BC20BrF14 (P-1): theory against experiment

Volume
- calculated, r2SCAN+rVV10: 12.4 Å³/atom
- calculated, r2SCAN+D4: 12.76 Å³/atom
- expt.: 13.07 Å³/atom (173 K, diffraction)